Computed values

Y2Si3N4O3 melilite, (100) surface plane, 7.6 Å thin film / HSE06@PBE / calculated Eg (direct): 2.681 eV
ferroelectric LiNbO3 (R3c), (11-20) surface, 5.1 Å film / PBE / calculated Eg (direct): 3.591 eV; vs observed: bulk LiNbO3 (R3c): smallest direct gap = 3.8 eV (single crystal, optical absorption)
ZnHgSeTe (R3m), (11-20) surface plane, 4.2 Å thin film / LDA / calculated Eg (direct): 1.719 eV
ordered ZnSe0.5Te0.5 (P3m1), (11-20) surface plane, 6.2 Å thin film / RPBE / calculated Eg (direct): 2.279 eV; vs observed: bulk ZnSe0.5Te0.5 (alloy, F-43m): band gap = 2.12 eV
cadmium pyroarsenate, (110)-oriented film, ~11 Å thick, outermost O replaced by Se / PBE0@PBE / calculated Eg (direct): 3.560 eV
SnPbSe2 (R-3m), (11-20) surface plane, 8.7 Å thin film / r2SCAN / calculated Eg (direct): 1.216 eV
Zn4S3Se (Cm) / HSE06@PBE / calculated Eg (direct): 2.731 eV
wurtzite boron nitride, (11-20) surface plane, 7.7 Å thin film / PBE / calculated Eg (direct): 4.240 eV; vs observed: BN (hexagonal (layered), P63/mmc): smallest direct gap = 6.42 eV (film, 300 K, photocurrent excitation spectroscopy)